Computed values

La3AgO6 in P2/m by SevenNet-0+D3(BJ) (machine-learned potential) => E_f -2.72 eV atom⁻¹
Hf3Zr3CoSb2 in P-62m by DFT-r2SCAN => calculated VBM–CBM gap 0.00 eV
Mn2Cu9Sb in P4/mmm, at p = 4.5 GPa by PET-OMat-S (machine-learned potential) => atomic volume 12.8 Å^3/atom
ordered MgSiSb0.5P0.5As in P1 by SevenNet-0 (machine-learned potential) => atomic volume 24.6 Å^3/atom
FePb2C6N6 in P-3 by mBEEF => calculated min. direct gap 3.937 eV
LiAlSiGeO6 in P2, under biaxial strain of +1% in the (010) plane by DFT-HSE06 => calculated min. direct gap 6.439 eV, reciprocal of the direction-averaged inverse hole effective mass 2.422 m₀, total energy per atom referenced to zero strain 0.966 meV atom⁻¹, mean in-plane stress σ∥ (positive = tensile) 1.222 GPa
Mn2BiSb3 in Fmm2, in the unit cell of Ti2BiSb3 by MS1 => density of states within about 0.2 eV of the Fermi energy 0.548 states/eV per atom, spin polarization near the Fermi level -23.00 %, maximum atom-resolved spin moment 3.689 Bohr magnetons
InGa3BP5 in R3m, -2.25% (11-20) biaxial strain, out-of-plane dimension fixed by evGW0@r2SCAN => calculated VBM–CBM gap 0.94 eV
BTe3O3F15 in P6_3/m by HSE06+D3 => calculated VBM–CBM gap 6.49 eV
In3Ga2AlP6 in Pm by PBEsol+D3 (remark: doubtful: it includes the strain energy of another functional's geometry) => E_f -0.31 eV atom⁻¹
C3H3BrO2 in Cmc2_1 by HSE06+D3 => strong optical absorption onset E_onset at 10 μm⁻¹ 4.177 eV, spectral reflectance at 589 nm 7.942 %, index of refraction at 589 nm 1.785, extinction coefficient at 589 nm 0.000, index of refraction at 193 nm 2.028, extinction coefficient at 193 nm 0.116
LaZrN2 in P4/mmm by r2SCAN+rVV10 => atomic volume 15.1 Å^3/atom
SbIn3Se6 in P2_1/m by DFT-r2SCAN => mean radius of the first coordination shell around the selenium site 2.781 Å
Pb7S2SeTe4 in R3m by DFT-PBEsol => reciprocal of the direction-averaged inverse hole effective mass 0.129 m₀
Au8Zn2Tl in C2/m by HISS => atomic volume 18.0 Å^3/atom
Sc4RhAg3 in P4/mmm by PET-OMAD-S (machine-learned potential) => lowest zone-center optical phonon frequency (negative if imaginary) 60.73 cm^-1
HfMnCrO6 in P312 by DFT-HSE06 => maximum atom-resolved spin moment 2.926 Bohr magnetons
ordered Cd0.75Zn0.25S0.5Te0.5 in R3m, under biaxial strain of +0.5% in the (0001) plane by DFT-PBEsol => atomic volume 27.8 Å^3/atom
La3Au3Bi4 in I-43d, at p = 1 GPa by DFT-r2SCAN => atomic volume 27.7 Å^3/atom
dhcp Al in P63/mmc by SCAN => atomic volume 16.2 Å^3/atom; vs measured: Al (Fm-3m): volume 16.60 Å³/atom (diffraction)
ordered Ba0.5Sr0.5Sc2O4 in P-31m by DFT-HSE06 => E_f -3.36 eV atom⁻¹
MgCoIrSn in F-43m, under biaxial strain of +3% in the (110) plane by MACE-MPA-0 (machine-learned potential) => atomic volume 15.9 Å^3/atom
WMo7 in Fm-3m by EAM (force field) (remark: doubtful: the cell is unstable against strain in DFT) => shear modulus (VRH average) 53.97 GPa, aggregate Young's modulus Y (VRH) 142.8 GPa, C11 174.9 GPa, C12 114.4 GPa, C44 79.47 GPa, Poisson's ratio (Hill) 0.323
RhNi4 in I4/mmm, +2% biaxial strain in the (001) plane, other dimensions held by PBEsol+DMFT => calculated VBM–CBM gap 0.00 eV